Q: What does evGW0 give for Ge1 Se2 (space group Fdd2, no. 43)?
A: The calculated band gap is 3.1 eV.
In experiments on Ge1 Se2 (amorphous), the optical gap is 2.2 eV (optical absorption).

Task: estimate the DFT-HSE06 result for Ge1 In4 Te4 (space group P3̄m1, no. 164).
Answer: calculated band gap 0.0 eV

Q: What does DFT-HSE06 give for ZnIn2TiO6 (space group Pmmn)?
A: The calculated band gap is 3.7 eV.

Task: estimate the r²SCAN+rVV10 result for Hf3 Li2 Te7 (space group R3, no. 146).
Answer: calculated band gap 0.4 eV

Task: estimate the DFT-HSE06 result for Cs2 In2 P4 Si1 (space group Ibam, no. 72).
Answer: calculated band gap 2.2 eV

Q: What does DFT-HSE06 give for Ge5Se4S (space group C2/m)?
A: The calculated band gap is 0.1 eV.

Task: estimate the G0W0 with spin-orbit coupling result for Bi1 La1 O1 S2 (space group R3̄m, no. 166).
Answer: calculated band gap 1.5 eV
In the lab, Bi1 La1 O1 S2 (tetragonal layered, CeOBiS2 type, P4/nmm) shows a band gap of 1.0 eV (powder, diffuse reflectance).

Task: estimate the DFT-r2SCAN result for LaNd3Ga4O12 (space group Pm) (remark: 4f levels left out).
Answer: calculated band gap 4.5 eV

Task: estimate the r²SCAN+U result for Fe2 O7 Zn4 (space group P2/m, no. 10).
Answer: calculated band gap 2.3 eV

Q: What does DFT-HSE06 give for H2 Na1 O4 P1 (space group P2₁/c, no. 14)?
A: The calculated band gap is 7.3 eV.

Task: estimate the r²SCAN+rVV10 result for Ba5Hf3O10(O2) (space group P2/m).
Answer: calculated band gap 3.1 eV

Q: What does GW (G₀W₀@r²SCAN) give for Ge2 Sb4 Sr3 (space group P2₁/c, no. 14) (start: r²SCAN)?
A: The calculated band gap is 1.1 eV.